Calculated properties

Q: What does PBEsol give for InCu2Zr (Pmmm, No. 47)?
A: The average volume per atom is 16.4 Å³ per atom.
In experiments on InCu2Zr (Fm-3m), the volume is 16.15 Å³/atom (diffraction).

Q: What does HSE06 give for Ni2AlMo3 (P3m1, No. 156)?
A: The average volume per atom is 13.8 Å³ per atom.

Q: What does r²SCAN+D3(BJ) give for 1T-PdSe2?
A: The average volume per atom is 19.7 Å³ per atom.
As measured, PdSe2 (Pbca) has a volume of 21.20 Å³/atom (diffraction).

Task: estimate the GFN1-xTB (tight binding) result for CaF2-type CoSi2 (under biaxial strain of -1% in the (001) plane).
Answer: average volume per atom 13.6 Å³ per atom
Experimentally, unstrained CoSi2 (Fm-3m) has a volume of 12.87 Å³/atom (diffraction).

Q: What does HSE06 give for IrNiGe (P4/nmm)?
A: The average volume per atom is 13.0 Å³ per atom.

Task: estimate the r²SCAN+D3(BJ) result for NbCsCl6 (R-3m, No. 166).
Answer: average volume per atom 31.3 Å³ per atom

Task: estimate the r2SCAN result for HfBaSiO5 (C2/c, No. 15).
Answer: average volume per atom 14.2 Å³ per atom

Task: estimate the MACE-MPA-0+D3(BJ) (machine-learned potential) result for AgCu3Cl4 (I-42m, No. 121) (under biaxial strain of -1.6% in the (001) plane).
Answer: average volume per atom 20.6 Å³ per atom

Task: estimate the vdW-DF result for MgGaAlSe2Te2 (C2).
Answer: average volume per atom 31.6 Å³ per atom

Task: estimate the r2SCAN result for Y2La2O4TeSe (Amm2, No. 38) (under biaxial strain of +1% in the (001) plane).
Answer: average volume per atom 20.3 Å³ per atom

Task: estimate the r²SCAN+D3(BJ)-ATM result for KCuSe (Cmcm).
Answer: average volume per atom 32.6 Å³ per atom
As measured, KCuSe (P63/mmc) has a volume of 24.06 Å³/atom (diffraction).

Q: What does Stillinger-Weber (force field) give for ZnHg2Cd2S5 (R3m, No. 160) (under biaxial strain of +0.75% in the (0001) plane)?
A: The average volume per atom is 24.1 Å³ per atom.

Task: estimate the r²SCAN+SOC result for Pt4ZrMg2Ge (P4/mmm, No. 123).
Answer: average volume per atom 16.2 Å³ per atom

Q: What does GFN1-xTB (tight binding) give for CSi3Ge4 (P3m1)?
A: The average volume per atom is 20.6 Å³ per atom.

Task: estimate the PBEsol result for VNb4TaC3 (P3m1, No. 156).
Answer: average volume per atom 13.3 Å³ per atom

Q: What does PBEsol give for AlPbO3 (P-31m)?
A: The average volume per atom is 15.0 Å³ per atom.

Task: estimate the r²SCAN+D3(BJ) result for YSeF (P-6m2, No. 187).
Answer: average volume per atom 18.0 Å³ per atom
Experimentally, YSeF (Pnma) has a volume of 21.28 Å³/atom (diffraction).

Task: estimate the PET-OMat-S (machine-learned potential) result for SnSi2 (I41/amd, No. 141) (under biaxial strain of -1.5% in the (001) plane).
Answer: average volume per atom 24.7 Å³ per atom

Q: What does r2SCAN give for IrAgS2 (R-3m, No. 166)?
A: The average volume per atom is 19.7 Å³ per atom.

Q: What does PBEsol give for AuCd5Pd2 (Cmmm, No. 65)?
A: The average volume per atom is 17.6 Å³ per atom.

Q: What does LDA give for PdPtRhNb (I-4m2, No. 119)?
A: The average volume per atom is 14.7 Å³ per atom.

Task: estimate the r2SCAN result for AcNaSbH (P-6m2, No. 187).
Answer: average volume per atom 23.7 Å³ per atom

Q: What does r2SCAN give for CuAlSn2O6 (R3) (at 8 GPa)?
A: The average volume per atom is 10.4 Å³ per atom.

Task: estimate the MACE-MPA-0 (machine-learned potential) result for NiPd2Pt3Sb6 (R-3).
Answer: average volume per atom 20.7 Å³ per atom